| Compound | Symmetry | Case | Method | Remark | Result | measured |
|---|---|---|---|---|---|---|
| BaSr2Ti3O9 | P4/mmm | - | PBE0 | - | theoretical maximum gap around the Fermi energy 3.975 eV; theoretical HOMO-LUMO gap 3.975 eV | - |
| In2Ga2Se3Te | - | neutral Ga vacancy (next to 1 In, 1 Se and 2 Te) in a sheet, 32-atom cell | hybrid DFT (HSE06) | - | theoretical maximum gap around the Fermi energy 1.713 eV; theoretical HOMO-LUMO gap 0.000 eV | - |
| chalcopyrite AgInSe2 | - | Co substituting for In, sublattice concentration 1/8 | DFT (r2SCAN) | - | theoretical maximum gap around the Fermi energy 0.408 eV; theoretical HOMO-LUMO gap 0.000 eV | undoped AgInSe2 (I-42d): band gap 1.18 eV |
| orthorhombic AuCs4H3 | Pmmm | Zn substituting for Au, sublattice concentration 1/4 | hybrid DFT (HSE06) | - | theoretical maximum gap around the Fermi energy 1.224 eV; theoretical HOMO-LUMO gap 0.000 eV | - |
| rhombohedral Sb2Se2Te | R3m | Be substituting for Sb (next to 3 Se and 3 Te), Be doping level: 7.14% | hybrid DFT (HSE06) | - | theoretical maximum gap around the Fermi energy 0.578 eV; theoretical HOMO-LUMO gap 0.000 eV | - |
| rhombohedral B2CoGaO6 | R-3 | neutral missing O atom, 40-atom simulation cell | hybrid DFT (HSE06) | doubtful | theoretical maximum gap around the Fermi energy 1.129 eV | - |
| GeNiZr half-Heusler | - | P substituting for Ge, sublattice concentration 1/8 | hybrid DFT (HSE06) | - | theoretical maximum gap around the Fermi energy 0.769 eV; theoretical HOMO-LUMO gap 0.000 eV | - |
| Mg2SiO4 | Cmc21 | Zr substituting for Mg (4-fold site), 1 in 12 | hybrid DFT (HSE06) | - | theoretical maximum gap around the Fermi energy 5.217 eV; theoretical HOMO-LUMO gap 0.722 eV; cell spin magnetic moment 2 μ_B; largest atomic spin magnetic moment 1.292 μ_B | undoped Mg2SiO4 (forsterite, Pnma): band gap 7.8 eV |
| β-GaSe | - | Ti substituting for Ga, sublattice concentration 1/16 | rVV10 | - | theoretical maximum gap around the Fermi energy 0.286 eV; theoretical HOMO-LUMO gap 0.000 eV | undoped GaSe (P63/mmc): band gap 2.0 eV |
| trigonal InSiTe3 | P-31m | Re substituting for Si, Re doping level: 16.7% | TPSSh | doubtful: the k-mesh, or the interpolation on it, may be too coarse | theoretical maximum gap around the Fermi energy 0.386 eV; theoretical HOMO-LUMO gap 0.386 eV | - |
| trigonal In8SSe3Te4 | P3m1 | neutral native S interstitial, 48-atom simulation cell | HSE06+D3(BJ) | - | theoretical maximum gap around the Fermi energy 0.462 eV; theoretical HOMO-LUMO gap 0.462 eV | - |
| rhombohedral C2K2MgO6 | R-3m | Na substituting for Mg, sublattice concentration 1/4 | hybrid DFT (HSE06) | - | theoretical maximum gap around the Fermi energy 6.115 eV; theoretical HOMO-LUMO gap 0.000 eV; cell spin magnetic moment 1 μ_B; largest atomic spin magnetic moment 0.036 μ_B | - |
| cubic F6MnRb2V | Fm-3m | - | DSH | - | theoretical maximum gap around the Fermi energy 5.899 eV; theoretical HOMO-LUMO gap 5.899 eV; largest atomic spin magnetic moment 4.710 μ_B | - |
| rhombohedral AlBi2LaO6 | R3 | Sc substituting for La, sublattice concentration 1/4 | SG4 | - | theoretical maximum gap around the Fermi energy 2.731 eV; theoretical HOMO-LUMO gap 2.731 eV | - |
| trigonal Cd7MgO8 | P3m1 | Cu substituting for Cd (site 1 of 3), Cu doping level: 7.14% | hybrid DFT (HSE06) | - | theoretical maximum gap around the Fermi energy 1.166 eV; theoretical HOMO-LUMO gap 1.166 eV; cell spin magnetic moment 1 μ_B; largest atomic spin magnetic moment 0.776 μ_B | - |
| trigonal HgTe | P3_221 | - | B3LYP | doubtful: it relaxed to a cell whose proportions differ from the given one's by over 8% | theoretical maximum gap around the Fermi energy 2.627 eV; theoretical HOMO-LUMO gap 2.627 eV | HgTe (F-43m): band gap 0 eV (a semimetal, at an unstated temperature) |
| hexagonal AlHPRb | P6_3mc | Sn substituting for P, sublattice concentration 1/18 | DD-RSH-CAM | - | theoretical maximum gap around the Fermi energy 1.740 eV; theoretical HOMO-LUMO gap 1.740 eV; cell spin magnetic moment 1 μ_B; largest atomic spin magnetic moment 0.243 μ_B | - |
| rhombohedral As2GeTe4 | R-3m | - | optB88-vdW | - | theoretical maximum gap around the Fermi energy 0.310 eV; theoretical HOMO-LUMO gap 0.310 eV | - |
| orthorhombic Ag2F7InMg | Imma | - | hybrid DFT (HSE06) | - | theoretical maximum gap around the Fermi energy 3.438 eV; theoretical HOMO-LUMO gap 3.438 eV | - |
| monoclinic F3GaH3N | C2 | - | DFT (PBEsol) | doubtful: it relaxed to a cell whose proportions differ from the given one's by over 8% | theoretical maximum gap around the Fermi energy 5.413 eV; theoretical HOMO-LUMO gap 5.413 eV | - |
| monoclinic IMg2S2Te5Zn6 | Cm | two solute atoms far from each other | hybrid DFT (HSE06) | doubtful | theoretical maximum gap around the Fermi energy 1.752 eV | - |
| Mg3CdS4 | P-43m | - | DD-r²SCANH | - | theoretical maximum gap around the Fermi energy 4.729 eV; theoretical HOMO-LUMO gap 4.729 eV | - |
| stannite Cu2GeS4Zn | - | - | r²SCAN+rVV10 | - | theoretical maximum gap around the Fermi energy 0.800 eV; theoretical HOMO-LUMO gap 0.800 eV | band gap 2.25 eV (stannite, 300 K, direct) |
| Al6BAs7 | R3m | neutral B vacancy, 56-atom cell | r²SCANh | doubtful: the k-mesh, or the interpolation on it, may be too coarse | theoretical maximum gap around the Fermi energy 0.381 eV; theoretical HOMO-LUMO gap 0.130 eV | - |
| β-B2CaH8 | P4_2/m | neutral missing Ca atom, 44-atom simulation cell | DFT (r2SCAN) | - | theoretical maximum gap around the Fermi energy 3.055 eV; theoretical HOMO-LUMO gap 1.269 eV | - |
| orthorhombic AlGa3N4 | Fmm2 | neutral interstitial O, 32-atom simulation cell | DFT (LDA) | - | theoretical maximum gap around the Fermi energy 1.978 eV; theoretical HOMO-LUMO gap 1.978 eV | AlGa3N4 (alloy, P63mc): band gap 3.95 eV (film, 106 nm, 300 K, spectroscopic ellipsometry) |
| hexagonal MoN2 | P-6m2 | - | DFT (LDA) | - | theoretical maximum gap around the Fermi energy 0.982 eV; theoretical HOMO-LUMO gap 0.982 eV | - |
| rhombohedral F6TaTl | R-3m | - | GW (G₀W₀@r²SCAN) | - | theoretical maximum gap around the Fermi energy 8.788 eV; theoretical HOMO-LUMO gap 8.788 eV | - |
| monoclinic BrSbTe | C2/m | neutral missing Br atom, 36-atom simulation cell | r²SCAN+D3(BJ) | - | theoretical maximum gap around the Fermi energy 0.415 eV; theoretical HOMO-LUMO gap 0.000 eV | - |
| monoclinic BGa3In4P8 | P2 | neutral interstitial O, 32-atom simulation cell | DFT (PBEsol) | - | theoretical maximum gap around the Fermi energy 0.893 eV; theoretical HOMO-LUMO gap 0.893 eV | - |
| Cs2LuAgCl6 | Fm-3m | neutral Cs-on-Ag antisite, 40-atom cell | optB88-vdW | - | theoretical maximum gap around the Fermi energy 3.652 eV; theoretical HOMO-LUMO gap 3.652 eV | - |
| Hg2Zn5S6Se | P1 | neutral Hg vacancy (next to 2 S and 2 Se), 28-atom cell | DFT (PBEsol) | - | theoretical maximum gap around the Fermi energy 1.019 eV; theoretical HOMO-LUMO gap 1.019 eV | - |